Computed values

[MACE-MPA-0 (machine-learned potential)] tetragonal In1 Ti1 in P4/mmm, No. 123, on the lattice of MnIn (remark: without LO-TO splitting): highest-frequency Γ mode without LO–TO splitting = 273 1/cm
[r²SCAN] α-V2O5 in Pmmn, +4.5% uniaxial strain along [010], other dimensions held (remark: without LO-TO splitting): highest-frequency Γ mode without LO–TO splitting = 1042 1/cm [measured: unstrained V2O5 (layered V2O5 (PDF 41-1426), Pmmn): highest zone-centre phonon = 996 cm⁻¹ (powder, operando Raman spectroscopy)]
[HSE06] orthorhombic N3 Ti4 in Cmmm, No. 65 (remark: without LO-TO splitting): highest-frequency Γ mode without LO–TO splitting = 647 1/cm
[PET-OMat-S (machine-learned potential)] tetragonal Ga1 In4 Pd1 in P4/mmm, No. 123 (remark: without LO-TO splitting): highest-frequency Γ mode without LO–TO splitting = 150 1/cm
[MACE-MPA-0 (machine-learned potential)] HgPb3S3Se in R3m (remark: without LO-TO splitting): highest-frequency Γ mode without LO–TO splitting = 239 1/cm
[PBEsol] KLi2Cu3P2 in R-3m (remark: without LO-TO splitting): highest-frequency Γ mode without LO–TO splitting = 405 1/cm
[PET-OMat-S+D3(BJ) (machine-learned potential)] orthorhombic Ge1 Si2 Sn3 in Imm2, No. 44, -1.5% biaxial strain in the (001) plane, other dimensions held (remark: without LO-TO splitting): highest-frequency Γ mode without LO–TO splitting = 396 1/cm
[PBEsol] trigonal Lu1 Rb2 S4 Sc1 in P-3m1, No. 164 (remark: without LO-TO splitting): highest-frequency Γ mode without LO–TO splitting = 337 1/cm
[LDA] HgMgSe2 in Pmc21, +3.6% biaxial strain in the (001) plane (remark: without LO-TO splitting): highest-frequency Γ mode without LO–TO splitting = 269 1/cm
[SevenNet-l3i5 (machine-learned potential)] cubic Al1 Ca2 O6 Ta1 in Fm-3m, No. 225 (remark: without LO-TO splitting): highest-frequency Γ mode without LO–TO splitting = 886 1/cm
[PBEsol] MgAg2SnSe4 in P-42m, on the lattice of MgAg2SnS4 (remark: without LO-TO splitting): highest-frequency Γ mode without LO–TO splitting = 357 1/cm
[PBEsol] BaTe in P63/mmc (remark: without LO-TO splitting): highest-frequency Γ mode without LO–TO splitting = 117 1/cm
[MACE-MPA-0 (machine-learned potential)] tetragonal Ni1 Pd2 Sn1 in P4/mmm, No. 123 (remark: without LO-TO splitting): highest-frequency Γ mode without LO–TO splitting = 200 1/cm
[r²SCAN] tetragonal Ir2 Mn1 Ta1 in I-4m2, No. 119 (remark: not the ground state; without LO-TO splitting): highest-frequency Γ mode without LO–TO splitting = 239 1/cm
[PET-OMat-S (machine-learned potential)] orthorhombic Ni1 Pt2 Zn1 in Cmmm, No. 65 (remark: without LO-TO splitting): highest-frequency Γ mode without LO–TO splitting = 226 1/cm
[PBEsol] TaNbC2 in R3m (remark: without LO-TO splitting): highest-frequency Γ mode without LO–TO splitting = 703 1/cm